How well do first-principles methods describe BiOI (P4/nmm)?

### Volume
| source | value | notes |
|---|---|---|
| PBE | 28.11 Å³/atom | calculated |
| HSE06 | 26.59 Å³/atom | calculated |
| experiment | 24.34 Å³/atom | 295 K, diffraction |
| experiment | 24.16 Å³/atom | diffraction |